[r²SCAN] Ti2HfO5 (Cm), +2.4% biaxial strain in the (001) plane: N(E) within ~0.4 eV of EF = 0.404 states/eV per atom, strain-induced change in total energy = 14.49 meV/atom, average of the two in-plane principal stresses (tension taken as positive) = 7.677 GPa
[r²SCAN] cubic Laves phase yttrium dialuminide: N(E) within ~0.2 eV of EF = 0.576 states/eV per atom, Voigt–Reuss–Hill shear modulus = 66.33 GPa, VRH-averaged elastic modulus E = 158.1 GPa, C11 = 189.4 GPa, C12 = 33.33 GPa, C44 = 59.49 GPa [experimental value: C11 171 GPa]
[PBE+U] CdGeFe₂O₅ (P2₁/m, #11): cell parameter a = 4.943 Å, b lattice parameter = 6.772 Å, c = 6.862 Å, β angle of the conventional unit cell = 90.00 deg
[HSE06] hexagonal perovskite caesium magnesium chloride, (0001) in-plane biaxial strain of -4.5%: calculated band gap = 6.73 eV [experimental value: unstrained CsMgCl3 (P63/mmc): band gap 8.5 eV]
[rev-vdW-DF2] Sc2AlInN4 (Imma), Imma order with 46% unlike pairs (remark: doubtful: it includes the strain energy of another functional's geometry): energy difference ΔE with respect to the P2/m ordered configuration = 4.030 meV/atom
[PET-MAD-S 1.6 (machine-learned potential)] CuGaPCl (R3m, #160), under uniaxial strain of +4.5% in the [0001] direction, other dimensions fixed (remark: without LO-TO splitting): top zone-centre optical mode = 390 1/cm
[GGA-PBE] PdNi₃Ge₄ (Pm, #6), under an applied pressure of 6 GPa: cell parameter a = 5.444 Å, b lattice parameter = 3.472 Å, c = 5.880 Å, crystal density = 8.561 g cm⁻³, average nearest-neighbor distance ⟨dNN⟩ = 2.372 Å, minimum first-shell coordination distance d_min of Ni = 2.307 Å
[rev-vdW-DF2] MoSeTe (P6̄m2, #187): Voigt–Reuss–Hill shear modulus = 33.42 GPa, VRH-averaged elastic modulus E = 80.48 GPa, C11 = 151.4 GPa, C12 = 35.87 GPa, C13 = 12.51 GPa
[PET-OMat-S (machine-learned potential)] Mg₂CdZn₅Se₈ (R3m, #160): C44 = 18.50 GPa, Poisson's ratio (Hill) = 0.312, longitudinal sound velocity vl (polycrystalline) = 4.150 km s⁻¹, vt (polycrystal) = 2.167 km s⁻¹, Debye temperature derived from elastic moduli = 246.2 K
[PBE+D3(BJ)] TeO2 (P43212): calculated smallest valence-to-conduction band gap at the same k-point = 2.987 eV [experimental value: smallest direct gap 3.79 eV (alpha-TeO2 (paratellurite), powder, diffuse reflectance spectroscopy)]
[LDA] NdRuO3 (Pm-3m): calculated band gap = 0.00 eV
[r²SCAN] CuFePt2F12 (P-1): magnetic moment per atom = 0.31 μB per atom
[GGA-PBE] Ga₂Al₂As₃Bi (Pm, #6), +0.5% [100] uniaxial strain: longest Al bond length in the first coordination shell = 2.692 Å
[GGA-PBE] LiGaSn2As4 (I-4), at 3 GPa: calculated band gap = 0.42 eV
[r²SCAN] MgZnO₂ (R3m, #160), (0001) in-plane biaxial strain of -1.2%: static k value = 6.9
[PET-OMat-S (machine-learned potential)] AuGaPAs (Pmm2): E_form = -0.04 eV per atom
[LDA] epsilon-titanium(II) hydride (I4/mmm, #139), (110) in-plane biaxial strain of +0.5%: cell volume per atom = 6.8 Å³/atom [experimental value: unstrained TiH2 (I4/mmm): volume 7.25 Å³/atom (diffraction)]
[MACE-MPA-0+D3(BJ) (machine-learned potential)] BeCd₂HgS₄ (Pmm2, #25): Voigt–Reuss–Hill shear modulus = 19.73 GPa, VRH-averaged elastic modulus E = 53.44 GPa
[GGA-PBE] HfZrCoP (P2₁/m, #11), -0.75% [100] uniaxial strain: cell parameter a = 5.190 Å, b lattice parameter = 3.629 Å, c = 7.388 Å, crystal density = 9.117 g cm⁻³, average nearest-neighbor distance ⟨dNN⟩ = 2.482 Å, minimum first-shell coordination distance d_min of Zr = 2.650 Å
[PBE+D3(BJ)] TiBiO₃ (R3̄, #148): bulk modulus B0 = 32 GPa
[r²SCAN] Na₂NI (P6̄m2, #187), in the Na₂NBr lattice: N(E) within ~0.2 eV of EF = 0.376 states/eV per atom
[LDA] Hf₃Zr₂N₅ (R3̄m, #166), +3% [010] uniaxial strain: cell volume per atom = 11.5 Å³/atom
[GGA-PBEsol] TiHfO₄ (Cmmm, #65), +1.6% biaxial (001) strain at constant perpendicular cell length: average nearest-neighbor distance ⟨dNN⟩ = 2.006 Å, minimum first-shell coordination distance d_min of O = 1.990 Å, longest O bond length in the first coordination shell = 2.126 Å
[r²SCAN] PdPtSi (P6̄2m, #189): cell volume per atom = 14.4 Å³/atom
[GGA-PBE] FeCo2Ni (P4mm): N(E) within ~0.2 eV of EF = 0.853 states/eV per atom, ⟨vF⟩ = 3.293 10⁵ m/s, near-EF spin polarization = -60.77 %, maximum spin magnetic moment on a single atom = 2.627 Bohr magnetons, direction-averaged ωp = 6.062 eV, bare in-plane plasma frequency ωp,ab = 6.295 eV
[rev-vdW-DF2] VSnS₂Se₂ (P3m1, #156): E_form = -0.55 eV per atom
[GGA-PBE] Co₄TiAl₃ (Im3̄m, #229): cell volume per atom = 12.0 Å³/atom
[AM05] TiTaCN (P4/mmm, #123) (remark: doubtful: it includes the strain energy of another functional's geometry): E_form = -1.20 eV per atom
[rigid-ion Morse (force field)] cubic strontium titanium trioxide (Pm3̄m, #221), +2% [110] uniaxial strain: strain-induced change in total energy = 3.662 meV/atom, uniaxial tensile stress (negative in compression) = 4.802 GPa
[LDA] L10 NiFe, under uniaxial strain of +1.5% in the [100] direction, other dimensions fixed: magnetic moment per atom = 1.51 μB per atom [experimental value: unstrained Fe0.5Ni0.5 (alloy, Fm-3m): saturation moment per atom 1.65 μB (magnetisation)]
[PBE+U] YCo₂F₈ (I4̄2m, #121): magnetic moment per atom = 0.00 μB per atom
[GGA-PBEsol] L12 MnZn₃ (remark: not the ground state; doubtful: it includes the strain energy of another functional's geometry): total-energy difference E − E_P63/mmc = -19.62 meV/atom